Simulation summary

compound & symmetry & system & observed & functional & result \\
\hline
NaCl-type rubidium bromide(001) & - & 6.8 Å thick & - & DFT (LDA) & EA 1.07 eV \\
brannerite-type cadmium metavanadate(010) & - & 5.3 Å thick & - & DFT (PBEsol) & surface energy σ 0.65 J m-2 \\
NiCuAl2 & P4/mmm, #123 & Ag atom occupying a Cu lattice site (Ag_Cu), 25% Ag doping & - & DFT (r2SCAN) & electronic density of states near the Fermi level (within about 0.4 eV) 0.233 states/eV per atom \\
ordered Sn0.75Si0.25S2 & - & sheet & - & optB86b-vdW & ionization potential 6.68 eV \\
SrPbF4(11-20) & R-3m, #166 & 6.2 Å thick & - & DFT (PBEsol) & EA 1.42 eV \\
W2CoNi(110) & Pmmm, #47 & 10.9 Å thick & - & revPBE & workfunction 4.96 eV \\
GeIn3SbSe7 & P3m1 & neutral Se vacancy (site 4 of 7), 36-atom cell, from the pure elements & - & rVV10 & ΔEf 1.74 eV \\
MoSi(001) & P213, #198 & 4.9 Å thick & - & DFT (r2SCAN) & workfunction 4.68 eV \\
lanthanum aluminum germanide & - & (110) film, thickness ~8 Å, Sn replacing the outermost Al atoms & - & DFT (PBEsol) & workfunction 3.66 eV \\
HfZrO4 & P21/c & (001) surface, 10.7 Å film & - & DFT (PBE) & calculated direct band gap 3.596 eV \\
1T-tantalum disulfide & P-3m1, #164 & sheet, 1-layer slab & TaS2 (P-3m1): work function = 5.2 eV & DFT (LDA) & workfunction 5.30 eV \\
GeTe3S & Cm & - & - & rev-vdW-DF2 & average volume per atom 29.1 Å³ per atom \\
molybdenum monocarbide(10-10) & P63/mmc, #194 & 10.0 Å thick & - & DFT (PBEsol) & nearest-neighbor distance averaged over all atoms 2.133 Å; film thickness measured between the outermost atomic centers 8.617 Å; shortest interatomic distance d_min 2.074 Å \\
zirconium silicon selenide(100) & P4/nmm, #129 & 9.0 Å thick & - & PET-OMAD-S (machine-learned potential) & surface energy σ 1.68 J m-2 \\
Cr3Si-type Nb3Sb & - & neutral Nb-site vacancy (V_Nb), supercell of 32 atoms & - & DFT (PBEsol) & electronic density of states near the Fermi level (within about 0.4 eV) 0.694 states/eV per atom \\
α-titanium monoxide(010) & - & 6.2 Å thick & TiO (phase not stated): work function = 4.7 eV (photoemission spectroscopy) & DFT (PBEsol) & workfunction 2.87 eV \\